DFT results

Formula & Space group & System & Method & Remark & Volume [Å³ per atom] & measured \\
\hline
Sb$_2$S$_3$ (diantimony trisulfide) & C2/m, monoclinic & -3% biaxial strain in the (001) plane & PBE+D3(BJ) & - & 23.4 & unstrained Sb2S3 (Pnma): volume = 24.33 Å³/atom (225 K, diffraction) \\
HgZnSSe & P3m1, trigonal & - & MACE-MPA-0 (machine-learned potential) & - & 25.1 & - \\
ZnCdGeSiO$_6$ & R3, rhombohedral & +3% uniaxial strain along [0001] & PET-OMat-S (machine-learned potential) & - & 11.0 & - \\
NiCoAl & F$\bar{4}$3m, cubic & -0.75% biaxial strain in the (001) plane & EAM (force field) & - & 13.2 & - \\
Cr$_3$Ge & Pm$\bar{3}$m, cubic & - & DFT (PBEsol) & - & 11.9 & - \\
ScBN2 & R3m & - & DFT (PBE) & - & 10.1 & - \\
Mg2Co & P6222 & - & EAM (force field) & doubtful: it relaxed to a cell whose proportions differ from the given one's by over 8% & 19.1 & - \\
Fe (elemental iron) & I4/mmm, tetragonal & +2.4% biaxial strain in the (001) plane & DFT (PBE) & - & 11.1 & unstrained Fe (Im-3m): volume = 11.78 Å³/atom (diffraction) \\